{"compound": "zirconium disulfide", "space_group": "Fd-3m, cubic", "method": "DFT (PBEsol)", "remark": "doubtful: the gap is so narrow that the bands may be inverted", "hole mass (harmonic mean over directions) [m_e]": 0.368}
{"compound": "RbHg2AlTe4", "space_group": "I222, orthorhombic", "method": "DFT-LDA", "hole mass (harmonic mean over directions) [m_e]": 0.663}
{"compound": "NaLiRaSnS4", "space_group": "I-4, tetragonal", "method": "r2SCAN meta-GGA", "remark": "doubtful", "hole mass (harmonic mean over directions) [m_e]": 1.515}
{"compound": "C4Cl6", "space_group": "C2/m, monoclinic", "method": "r²SCAN+D3(BJ)", "hole mass (harmonic mean over directions) [m_e]": 2.171}
{"compound": "carbon dioxide", "space_group": "R-3c, rhombohedral", "method": "r²SCAN+D3(BJ)", "remark": "doubtful", "hole mass (harmonic mean over directions) [m_e]": 4.600}
{"compound": "Al3SbO7", "space_group": "R3m, rhombohedral", "system": "constrained to the Al3PO7 lattice", "method": "DFT-LDA", "hole mass (harmonic mean over directions) [m_e]": 2.030}
{"compound": "ordered Ga0.6Al0.4As", "space_group": "I-4m2, tetragonal", "method": "r2SCAN meta-GGA", "hole mass (harmonic mean over directions) [m_e]": 0.182}
{"compound": "C12H10P2Te2", "space_group": "P1", "method": "DFT-LDA", "hole mass (harmonic mean over directions) [m_e]": 0.954}
{"compound": "ZnP2", "space_group": "Pna21", "system": "at 20 GPa", "measured": "ZnP2 (P21/c) at ambient pressure: hole mass 4.27 m_e (along a, exciton reflectivity and transmission spectra)", "method": "r2SCAN meta-GGA", "hole mass (harmonic mean over directions) [m_e]": 0.356}
{"compound": "CaBaTi2O6", "space_group": "P4mm, tetragonal", "method": "r²SCAN+rVV10", "hole mass (harmonic mean over directions) [m_e]": 1.401}
{"compound": "Ge2H12B2N2", "space_group": "P2_1/c, monoclinic", "method": "rVV10", "remark": "doubtful", "hole mass (harmonic mean over directions) [m_e]": 1.573}
{"compound": "Sr2AuBiO6", "space_group": "C2/m, monoclinic", "method": "r2SCAN meta-GGA", "hole mass (harmonic mean over directions) [m_e]": 2.904, "shear modulus (Hill average) [GPa]": 33.69, "Young's modulus (Hill average) [GPa]": 91.25, "Poisson's ratio (Hill average)": 0.354, "longitudinal speed of sound in a polycrystal [km/s]": 4.493}
{"compound": "La4PtO8", "space_group": "Cmmm", "system": "on the lattice of La4NiO8", "method": "r2SCAN meta-GGA", "hole mass (harmonic mean over directions) [m_e]": 4.716}
{"compound": "In2Ga2SSe5", "space_group": "Cm, monoclinic", "method": "MS1", "hole mass (harmonic mean over directions) [m_e]": 0.579}
{"compound": "CH4N2Se", "space_group": "P4/nmm, tetragonal", "system": "2 GPa", "method": "r²SCAN+D3(BJ)", "remark": "doubtful", "hole mass (harmonic mean over directions) [m_e]": 1.669}
{"compound": "SrAs2O6", "space_group": "P-31m, trigonal", "system": "7.5 GPa", "method": "r2SCAN meta-GGA", "hole mass (harmonic mean over directions) [m_e]": 3.002}